compound, space group, system, theory, remark, largest spin moment on one atom [μB], experiment
EuFe4Pt4Al4, I4/mmm, -, PBE+U, -, 6.670, -
WVO4, P-421m, -, HSEsol, -, 1.106, -
Pb2FeNbO6, Fm-3m, spins ferromagnetic, PBEsol+U, -, 4.237, "PbFe0.5Nb0.5O3 (alloy, rhombohedral perovskite, R3): ordered moment 0.8 μB (polycrystal, for Fe, 77 K, neutron diffraction)"
HgMnSSe, Cm, -, DFT-PBEsol, -, 4.064, -
RbNiP3O9, R3, on the lattice of KNiP3O9, optB86b-vdW+U, -, 1.818, -
fluorite-type TbO2, -, -, LAK, -, 6.209, ordered moment 6.25 μB (for Tb)
Rb2Sb2Co2O7, C2/m, -, DFT-r2SCAN, -, 2.870, -
MnNiP2S6, C2, -, rSCAN, -, 4.301, -
Ba2VNbO6, P4/mmm, +1.5% uniaxial strain along [001], MS2, doubtful, 1.630, -
Ba2CuFe2O5, Immm, -, PBE+U, -, 3.660, -
V2GeO4F2, Pnma, -, vdW-DF-C09, -, 1.815, -
Fe2Mn3O8, Cmce, -, DFT-r2SCAN, -, 3.900, -
Gd3Rh2Ga2, Pbcm, -, PBE+U, -, 6.950, -
Li3FeP2O8, P21/m, -, PBE+U, -, 4.330, -
Rb3VO3F2, Fmm2, -, DFT-r2SCAN, -, 0.000, -
Li2FeO3, Cmc21, -2% biaxial strain in the (100) plane, DFT-r2SCAN, "doubtful: the cells may differ in a second way, such as a distortion that only some of them made, so their differences needn't come from the stated change", 3.048, -
NaVO2, R-3m, -1.5% biaxial strain in the (001) plane, PBE+U, not the ground state, 1.746, "unstrained NaVO2 (C2/m): ordered moment 0.98 μB (powder, for V)"
NiGa2S4, C2/m, +1.5% uniaxial strain along [010], B3LYP, -, 1.423, -
Sr2B2CrO7, P-421m, -, DFT-r2SCAN, -, 1.900, -
rock-salt MnS, -, -, HSEsol, not the ground state, 4.525, "ordered moment 5 μB (α, for Mn, low temperature, neutron diffraction)"
Ni4SiGeO8, F-43m, -4.5% biaxial strain in the (001) plane, DFT (LDA), -, 1.508, -
MnCoTi2O6, R3, -, DFT-r2SCAN, not the ground state, 3.530, -
TiBiAl2O6, R3, on the lattice of TiBiFe2O6, HSEsol, -, 0.905, -
HfVO4, Pmn21, -, r²SCAN+rVV10, -, 1.009, -
K2Ti4Cr2O13, C2/m, -, PBE+U, -, 2.430, -
RuAg, P-6m2, -, WC, doubtful, 0.482, -
Cd3Mn2O5, P-1, -, PBE+U, -, 4.600, -
SbVO4, Cmmm, on the lattice of SbNbO4, DFT-PBEsol, doubtful, 1.058, -
CrOCl, -, free-standing 2D crystal, BLYP, -, 2.833, -
Sr2Fe2F9, P21, -, DFT-r2SCAN, -, 4.160, -
NaRuO2, R-3m, -3% uniaxial strain along [0001], DFT-r2SCAN, -, 0.855, -
Na3V3O8, P-3m1, -, DFT-r2SCAN, -, 1.690, -